DFT results

1. CdPbP2 [I-42d, No. 122]: DFT (PBEsol) isotropic shear modulus μ (Hill approximation) 25.04 GPa, Hill Young's modulus E_H 65.51 GPa, elastic stiffness constant C11 77.28 GPa, elastic stiffness constant C12 46.86 GPa, elastic stiffness constant C13 46.27 GPa, elastic stiffness constant C33 78.25 GPa
2. Hg2SnGeAsP3 [P1, No. 1]: PET-MAD-S 1.6 (machine-learned potential) isotropic shear modulus μ (Hill approximation) 30.19 GPa, Hill Young's modulus E_H 78.40 GPa, highest zone-center phonon frequency of the computed cell 344.1 1/cm, ΔH_mix relative to Hg2SnGeP4 (I-4) and Hg2SnGeAs4 (I-4) 1.441 meV atom⁻¹, Poisson's ratio ν_H in the Hill approximation 0.299, v_L (polycrystal) 4.048 km s⁻¹
3. Na2AcYTeS3 [Pm, No. 6]: DFT (PBEsol) isotropic shear modulus μ (Hill approximation) 21.41 GPa, Hill Young's modulus E_H 53.79 GPa, highest zone-center phonon frequency of the computed cell 253.8 1/cm, ΔH_mix relative to Na2AcYS4 (P2/m) and Na2AcYTe4 (P2/m) 6.563 meV atom⁻¹, Poisson's ratio ν_H in the Hill approximation 0.256, v_L (polycrystal) 3.756 km s⁻¹
4. CdCoSnSe4 [I-4]: MACE-MPA-0 (machine-learned potential) (remark: not the ground state) isotropic shear modulus μ (Hill approximation) 13.11 GPa, Hill Young's modulus E_H 33.14 GPa, elastic stiffness constant C11 32.21 GPa, elastic stiffness constant C12 18.00 GPa, elastic stiffness constant C13 18.29 GPa, elastic stiffness constant C33 37.60 GPa
5. Pb2CdSnTe4 [P2/m, No. 10]: BEEF-vdW isotropic shear modulus μ (Hill approximation) 18.48 GPa, Hill Young's modulus E_H 47.57 GPa, Poisson's ratio ν_H in the Hill approximation 0.287, v_L (polycrystal) 2.965 km s⁻¹, transverse wave speed c_T in a polycrystalline solid 1.621 km s⁻¹, θ_D^el 165.9 K
6. K3InCl6 [R-3]: Hartree-Fock isotropic shear modulus μ (Hill approximation) 6.92 GPa, Hill Young's modulus E_H 17.91 GPa, elastic stiffness constant C11 25.95 GPa, elastic stiffness constant C12 11.39 GPa, elastic stiffness constant C13 8.52 GPa, elastic stiffness constant C33 22.85 GPa
7. InAl3BSb5 [R3m]: PET-OMat-S (machine-learned potential) isotropic shear modulus μ (Hill approximation) 25.07 GPa, Hill Young's modulus E_H 64.48 GPa, elastic stiffness constant C11 82.54 GPa, elastic stiffness constant C12 32.44 GPa, elastic stiffness constant C13 29.88 GPa, elastic stiffness constant C33 104.2 GPa
8. Mg4GeSn [R-3m, No. 166]: DFT-LDA isotropic shear modulus μ (Hill approximation) 33.86 GPa, Hill Young's modulus E_H 83.18 GPa, elastic stiffness constant C11 92.52 GPa, elastic stiffness constant C12 32.75 GPa, elastic stiffness constant C13 26.56 GPa, elastic stiffness constant C33 102.7 GPa
9. copper indium diselenide [P3m1, No. 156]: DFT (r2SCAN) isotropic shear modulus μ (Hill approximation) 19.59 GPa, Hill Young's modulus E_H 52.73 GPa, energy relative to the I-42d phase 68.14 meV atom⁻¹, Poisson's ratio ν_H in the Hill approximation 0.346, v_L (polycrystal) 3.830 km s⁻¹, transverse wave speed c_T in a polycrystalline solid 1.859 km s⁻¹ [experimental value: CuInSe2 (I-42d): shear modulus = 21.81 GPa (polycrystal, 295 K, from pulse-echo speeds of sound), Poisson's ratio = 0.35 (polycrystal, 295 K, from pulse-echo speeds of sound); CuInSe2 (chalcopyrite, I-42d): Young's modulus = 68.8 GPa (ultrasound); CuInSe2 (diamond-like, I-42d): longitudinal speed of sound = 3.77 km/s (literature experiment), transverse speed of sound = 2.1 km/s (literature experiment)]
10. Al6As5Sb [P-4m2, No. 115]: PET-OMat-S (machine-learned potential) isotropic shear modulus μ (Hill approximation) 37.24 GPa, Hill Young's modulus E_H 93.53 GPa, elastic stiffness constant C11 120.8 GPa, elastic stiffness constant C12 24.48 GPa, elastic stiffness constant C13 46.51 GPa, elastic stiffness constant C33 97.62 GPa
11. Al6P2AsSb3 [P3m1, No. 156]: SevenNet-l3i5 (machine-learned potential) isotropic shear modulus μ (Hill approximation) 26.49 GPa, Hill Young's modulus E_H 69.36 GPa, elastic stiffness constant C11 96.43 GPa, elastic stiffness constant C12 38.80 GPa, elastic stiffness constant C13 41.30 GPa, elastic stiffness constant C33 110.8 GPa
12. Hf2TiGeC4 [P3m1]: MACE-MPA-0+D3(BJ) (machine-learned potential) (remark: doubtful: it relaxed to a cell whose proportions differ from the given one's by over 8%) isotropic shear modulus μ (Hill approximation) 36.15 GPa, Hill Young's modulus E_H 99.27 GPa, elastic stiffness constant C11 237.2 GPa, elastic stiffness constant C12 176.0 GPa, elastic stiffness constant C13 105.4 GPa, elastic stiffness constant C33 110.3 GPa
13. Zn2HgPI3 [Pm, No. 6]: PET-OMAD-S (machine-learned potential) isotropic shear modulus μ (Hill approximation) 10.17 GPa, Hill Young's modulus E_H 26.37 GPa, Poisson's ratio ν_H in the Hill approximation 0.297, v_L (polycrystal) 2.522 km s⁻¹, transverse wave speed c_T in a polycrystalline solid 1.355 km s⁻¹, θ_D^el 142.1 K
14. Ni5Ag [Cmmm, No. 65]: PET-OMat-S (machine-learned potential) isotropic shear modulus μ (Hill approximation) 69.73 GPa, Hill Young's modulus E_H 184.7 GPa, Poisson's ratio ν_H in the Hill approximation 0.324, v_L (polycrystal) 5.357 km s⁻¹, transverse wave speed c_T in a polycrystalline solid 2.731 km s⁻¹, θ_D^el 399.3 K
15. Ag4SiGeTe6 [Cm, No. 8]: MACE-MPA-0 (machine-learned potential) isotropic shear modulus μ (Hill approximation) 8.52 GPa, Hill Young's modulus E_H 23.51 GPa, Poisson's ratio ν_H in the Hill approximation 0.381, v_L (polycrystal) 2.813 km s⁻¹, transverse wave speed c_T in a polycrystalline solid 1.235 km s⁻¹, θ_D^el 130.5 K
16. TiNi3Al2 [P4/mmm, No. 123]: PET-OMat-S (machine-learned potential) isotropic shear modulus μ (Hill approximation) 42.26 GPa, Hill Young's modulus E_H 116.2 GPa, elastic stiffness constant C11 164.6 GPa, elastic stiffness constant C12 152.3 GPa, elastic stiffness constant C13 140.8 GPa, elastic stiffness constant C33 200.4 GPa